compound & symmetry & case & functional & remark & result & observed \\
\hline
La$_{2}$MoN$_{4}$Ti & P-6m2 & - & PET-MAD-S 1.6 (machine-learned potential) & - & formation energy from the elements -1.17 eV per atom & - \\
Al$_{2}$Se$_{2}$Te & R3m & - & PBE+D3(BJ) & - & formation energy from the elements -0.60 eV per atom & - \\
CoFeMn & P3m1 & uniaxial strain ε = +2.4% along [11-20] & DFT-PBEsol & doubtful & V/N 10.2 Å³ per atom & - \\
AuF$_{6}$SnTl & P3m1 & - & DFT-PBE & without LO-TO splitting & highest optical phonon frequency at Γ 525 cm-1 & - \\
indium monoselenide & - & ultrathin sheet, in-plane uniaxial ε = +2.4%, ⊥ shortest lattice translation, other dimensions kept constant & DFT-PBE & - & strain-induced change in total energy 2.599 meV per atom; uniaxial stress (tension positive) 1.161 N/m & - \\
CsCl-type ruthenium monosilicide & Pm-3m & (001)-plane biaxial strain: -1% & DFT-PBE & - & density 8.603 g/cm3; mean NN distance 2.530 angstrom; minimum distance from Si to its nearest neighbors 2.530 angstrom; longest center-to-vertex distance in the Si coordination polyhedron 2.530 angstrom; out-of-plane strain ε$_{⊥}$ for the (001) orientation 0.560 % & unstrained RuSi (β, B2, Pm-3m): density 8.5 g/cm³ \\
cubic PbTiO3 & Pm-3m & - & optB88-vdW & - & V/N 12.5 Å³ per atom & PbTiO3 (P4mm): volume 12.68 Å³/atom (298 K, diffraction) \\
GeSi$_{4}$Sn$_{3}$ & Cm & - & DFT-PBEsol & - & V/N 25.3 Å³ per atom & - \\
In2PSb & P-4m2 & - & DFT (LDA) & - & elastic stiffness coefficient c$_{44}$ 33.02 GPa & - \\
hexagonal boron nitride & - & - & rev-vdW-DF2 & - & V/N 8.9 Å³ per atom & volume 9.04 Å³/atom (diffraction) \\
Al$_{5}$As$_{8}$Ga$_{3}$ & P3m1 & 38% unlike-species pairs, P3m1 ordering & MACE-MPA-0+D3(BJ) (machine-learned potential) & - & V/N 22.9 Å³ per atom & - \\
O$_{6}$SnSr$_{2}$Ti & Fm-3m & - & rigid-ion Morse (force field) & without LO-TO splitting & highest optical phonon frequency at Γ 873 cm-1 & - \\
Bi$_{2}$Ca$_{4}$NP & Amm2 & - & DFT (r2SCAN) & - & formation energy from the elements -0.89 eV per atom & - \\
KO$_{6}$ScZr$_{2}$ & Amm2 & - & WC & - & calculated bandgap energy 3.40 eV & - \\
Cs$_{2}$FeGaS$_{4}$ & C2 & - & WC & doubtful & hole effective mass (harmonic mean over directions) 2.878 m₀ & - \\
AlIn$_{3}$P$_{4}$ & P-43m & - & PBE0@PBE & - & calculated bandgap energy 2.54 eV & AlIn3P4 (alloy, P63mc): band gap 2.05 eV (nanostructure, 300 K, cathodoluminescence) \\
In$_{2}$NP & P-4m2 & - & DFT (LDA) & without LO-TO splitting & highest optical phonon frequency at Γ 449 cm-1 & - \\
L12 Ag$_{3}$In & - & uniaxially strained by +3% along [001], zero transverse strain & DFT-PBE & - & wavenumber of the lowest-lying optical phonon at the Brillouin zone centre (negative if imaginary) 73.35 cm-1 & - \\
ScCuTi2O6 & I-42m & - & DFT-PBE & doubtful & hole effective mass (harmonic mean over directions) 4.439 m₀ & - \\
NbS2Cl2 & C2/m & -1.2% uniaxial strain along [001] & DFT-PBE & - & m$_{e}$* 1.04 m₀ & - \\
HfN$_{4}$Nb$_{2}$V & P2/m & - & PET-OMat-S (machine-learned potential) & - & bulk modulus B 269 GPa & - \\
GeTe & P63mc & - & DFT-PBEsol & - & energy relative to the rock-salt phase 176.5 meV per atom & - \\
GeNi$_{2}$Si & Pmc2$_{1}$ & (001)-plane biaxial strain: +3% & WC & - & density of states N(E) averaged over approximately E$_{F}$ ± 0.2 eV 0.342 states/eV per atom; strain-induced change in total energy 15.73 meV per atom; mean in-plane normal stress in the tension-positive convention 5.849 GPa & - \\
B2 TiRu & Pm-3m & at 4.5 GPa & DFT (LDA) & without LO-TO splitting & highest optical phonon frequency at Γ 243 cm-1 & - \\